First-principles data

Li2MnFeO4 (Imma) was studied in r2SCAN+U, where its volume equals 9 Å³/atom.
Within r2SCAN, trigonal Ac4O5Te (#164) is found to have a volume of 22 Å³/atom.
orthorhombic TaCuRb2Te2Se2 (#43) was studied in r2SCAN+rVV10, where its volume equals 33 Å³/atom.
Within r2SCAN+rVV10, NaTi5O4 (R-3m) is found to have a volume of 11 Å³/atom.
Within r2SCAN, trigonal MnZnTeO6 (#149) is found to have a volume of 11 Å³/atom.
ZrCuSn (P63/mmc) was studied in r2SCAN, where its volume equals 19 Å³/atom.
Within HSE06, MgSn2O5 (Cmcm) is found to have a volume of 13 Å³/atom.
Zn5Al (P63/mmc) was studied in r2SCAN+rVV10, where its volume equals 14 Å³/atom.
Within LDA, tetragonal Hg2Pd5Y (#139) is found to have a volume of 16 Å³/atom.
Within HSE06+D3, In(SeO4)(OH) (P212121) is found to have a volume of 12 Å³/atom.
tetragonal Cu6SeS2 (#92) was studied in r2SCAN, where its volume equals 15 Å³/atom.
monoclinic HfY2S5 (#12) was studied in HSE06, where its volume equals 26 Å³/atom. Measurements on HfY2S5 (Pnma) find a volume of 19.96 Å³/atom (diffraction).
Within r2SCAN, trigonal Ti2MgN (#164) is found to have a volume of 15 Å³/atom.
rhombohedral In3ZnAs3Se (#160) was studied in r2SCAN+rVV10, where its volume equals 27 Å³/atom.
Within r2SCAN, orthorhombic AlBeTlO4 (#62) is found to have a volume of 10 Å³/atom.
Within r2SCAN, rhombohedral Al2Ti6C5 (#166) is found to have a volume of 12 Å³/atom.